PBEsol gives I1 K1 O6 Pt1 (P312, No. 149) a volume of 15.6 A^3/atom.
LDA gives Hg1 Mg4 S1 Te4 (R3m, No. 160) a volume of 31.0 A^3/atom.
r²SCAN predicts that F7 In1 Sc2 (Cmmm, No. 65) has a volume of 14.3 A^3/atom.
SCAN+rVV10 gives Br1 Cl2 Tl1 (Cm, No. 8) a volume of 29.3 A^3/atom.
r²SCANh gives magnesium boron nitride (Mg₃BN₃) (P4/mmm, No. 123) (16 GPa) a volume of 9.5 A^3/atom. In the lab, Mg3BN3 (P63/mmc) at ambient pressure shows a volume of 12.46 Å³/atom (diffraction).
SevenNet-l3i5 (machine-learned potential) predicts that Nb1 Ti2 (Fd-3m, No. 227) has a volume of 17.6 A^3/atom.
HSE06 gives Si2 Ta3 Zr1 (Fmm2, No. 42) a volume of 16.7 A^3/atom.
PBEsol gives Al5 Ga1 N5 P1 (P3m1, No. 156) ((0001)-plane biaxial strain: +3%) a volume of 12.2 A^3/atom.
MACE-MPA-0 (machine-learned potential) predicts that Co1 Ni3 Sc6 Zn2 (I4mm, No. 107) ((001)-plane biaxial strain: +0.8%) has a volume of 16.9 A^3/atom.
r²SCAN+rVV10 predicts that ScZr4Mg (Cmmm) has a volume of 23.1 A^3/atom.
WC predicts that Nb1 O10 P2 Ta1 (Amm2, No. 38) has a volume of 13.5 A^3/atom.
PBEsol predicts that C1 P1 Ta4 (C2/m, No. 12) has a volume of 15.3 A^3/atom.
r²SCAN+D3(BJ)-ATM gives AgTaO3 (C2/m) a volume of 14.1 A^3/atom. Experiment gives AgTaO3 (R3c) a volume of 12.10 Å³/atom (diffraction).
HSE06 gives Hf2 N1 Zr1 (Cmmm, No. 65) a volume of 17.7 A^3/atom.
rVV10 gives B2 Br5 Cl1 (Pm, No. 6) (2 GPa) a volume of 25.2 A^3/atom.
BEEF-vdW predicts that Co1 Ni1 V10 (C2/m, No. 12) has a volume of 12.9 A^3/atom.
rVV10 predicts that Al3 Pt4 Ti1 (I4/mmm, No. 139) has a volume of 15.5 A^3/atom.
PET-OMat-S+D3(BJ) (machine-learned potential) predicts that Sc3GaN4 (I4/mmm) has a volume of 10.9 A^3/atom.
PBEsol predicts that cobalt aluminide (CoAl) (P6/mmm, No. 191) has a volume of 13.6 A^3/atom.
r²SCAN+rVV10 predicts that Mo2 Se2 Te4 W1 (P3m1, No. 156) ((0001)-plane biaxial strain: -2%) has a volume of 23.9 A^3/atom.
PET-MAD-S 1.6 (machine-learned potential) predicts that In2Ge2ScGaS6 (C2) has a volume of 21.7 A^3/atom.
PET-MAD-S 1.6 (machine-learned potential) gives Pb4S3Te (C2/m) a volume of 28.7 A^3/atom.
LDA gives Al1 Ga2 Zr1 (P4/mmm, No. 123) a volume of 16.3 A^3/atom.
OFR2 gives rock-salt hafnium monocarbide a volume of 12.3 A^3/atom.